First-principles data

AgTe [Pnma] was studied in r2SCAN0, where its calculated direct gap E_g^dir equals 1.66 eV. When it is measured, the band gap is 0.73 eV (orthorhombic).
Within BLYP, Ce3 Ga3 Ge2 O10 S3 [P-62c] is found to have a formation energy of -2.16 eV/atom.
Within rev-vdW-DF2, Hf5Sn3 [P63/mcm] is found to have a formation energy of -0.40 eV/atom.
Within B3LYP, Cs2 Hg3 I8 [Cm] (remark: it relaxed far from the starting structure) is found to have a V/N of 59.0 A^3/atom. Experiment gives it a volume of 45.23 Å³/atom (294 K, diffraction).
Within B3LYP, BaMn2As2 [I4/mmm] is found to have a length of lattice vector a of 4.260 Å and a c lattice constant of 13.882 Å. Measurements on it find a = 4.163, c = 13.448 Å (ThCr2Si2-type tetragonal, powder X-ray diffraction).
fluorite CdF2 was studied in DFT-PBEsol, where its ε(0) equals 8.8. In experiments on it, the static permittivity is 8 (cubic fluorite, radio-frequency impedance).
FeBr2 [P-3m1] was studied in PBEsol+U (remark: on the crystal relaxed again in that, with a U of 3.5 eV on Fe), where its electronic contribution to the dielectric constant equals 4.13.
Within r2SCAN+D3, zinc blende GaAs is found to have a length of lattice vector a of 5.639 Å. Experiment gives it a = 5.653 Å (cubic zinc blende, XRD peak at bulk reference position).
tetragonal AgInSe2 (geometry: r2SCAN-rVV10) was studied in B3LYP, where its calculated E_gap equals 1.14 eV. Measurements on it find a band gap of 1.2 eV (chalcopyrite, direct).
Within r2SCAN+rVV10, Au2 Sc1 [I4/mmm] is found to have a formation energy of -0.87 eV/atom. As measured, it has a formation enthalpy of -250.2 kJ/mol (high-temperature direct synthesis calorimetry).
Within HSEsol, rhombohedral Bi2Te3 [R-3m] (remark: the highest polar mode's) is found to have a zone-center TO phonon frequency of 139 cm⁻¹.
H3 In1 O3 [R-3] was studied in DFT-HSE06, where its calculated E_gap equals 4.65 eV. In experiments on H3 In1 O3 (Im-3), the band gap is 5.17 eV.
AuBe5-type ZrNi5 [F-43m] was studied in revPBE, where its formation energy equals -0.32 eV/atom. Experiment gives ZrNi5 (F-43m) a formation enthalpy of -209.9 kJ/mol (powder, calorimetry).
Within optB86b-vdW, antifluorite Mg2Si is found to have a calculated direct gap E_g^dir of 1.94 eV. As measured, Mg2Si (Fm-3m) has a smallest direct gap of 2.1 eV (fluorite, Γ15 to Γ1 transition, from optical spectra).
awaruite (FeNi3) was studied in PBE0, where its B_0 equals 186 GPa.
LiBa4Ta3O12 [P63mc] was studied in DFT-PBE (remark: of the electrons alone, at long wavelengths), where its refractive index equals 2.15 and its birefringence Δn equals 0.0702.